Simulation summary

trigonal ordered Cd₀.₅Zn₀.₅O (P3m1), biaxially strained by -0.75% in the (0001) plane; PET-OMat-S+D3(BJ) (machine-learned potential); strain-induced change in total energy: 0.731 meV per atom; average of the two in-plane principal stresses (tension taken as positive): -1.097 GPa
orthorhombic WMo₂Si₆ (C222); DFT (PBEsol); a: 4.579 angstrom; lattice constant b: 7.925 angstrom; lattice constant c: 6.581 angstrom; ρ: 7.568 g/cc; average nearest-neighbor distance: 2.553 angstrom; shortest bond length from W to its first coordination sphere: 2.572 angstrom
cubic InBaH₃ (Pm3̄m); SevenNet-0 (machine-learned potential) (remark: without LO-TO splitting); top zone-centre optical mode: 390 cm⁻¹
trigonal In₃Al₂GaN₆ (P31m); PET-OMat-S (machine-learned potential); volume: 13.5 A^3/atom
orthorhombic Ga₆AlSb₇ (Imm2), pressurized to 6 GPa; DFT-LDA; volume: 25.5 A^3/atom
hexagonal trisodium antimonide, biaxially strained by +1.5% in the (0001) plane; WC (remark: without LO-TO splitting); top zone-centre optical mode: 199 cm⁻¹
zinc-blende indium(III) phosphide (F4̄3m), biaxially strained by +1% in the (001) plane; GW (G₀W₀@PBE); theoretical E_gap: 0.90 eV; vs experiment: unstrained InP (zincblende, F-43m): band gap 1.34 eV (300 K, direct)
hexagonal ordered Na₀.₅Li₀.₅S (P6₃/mmc); DFT (PBEsol); lowest zone-center optical phonon frequency (negative if imaginary): -46.46 cm⁻¹
LiFeS2O8 (C2/m), -0.75% biaxial strain in the (100) plane; PBE+U; largest local magnetic moment (spin contribution): 4.175 Bohr magnetons; vs experiment: unstrained LiFeS2O8 (P21/c): ordered moment 4.33 μB (for Fe, 1.85 K, neutron powder diffraction)
monoclinic ordered Mg₀.₃₇₅Zn₀.₆₂₅O (Pm), Pm site ordering, fraction of unlike pairs = 42%; DFT-LDA; ρ: 4.782 g/cc; average nearest-neighbor distance: 1.947 angstrom; a: 7.533 angstrom; lattice constant b: 3.224 angstrom; lattice constant c: 7.574 angstrom; angle β between the conventional lattice vectors a and c: 94.69 deg
hexagonal EuCo₂Al₉ (P6/mmm), pressurized to 15 GPa; DFT (PBE); largest local magnetic moment (spin contribution): 6.554 Bohr magnetons
tetragonal ordered Hf₀.₅Zr₀.₅C (P4/mmm); DFT-LDA; volume: 12.3 A^3/atom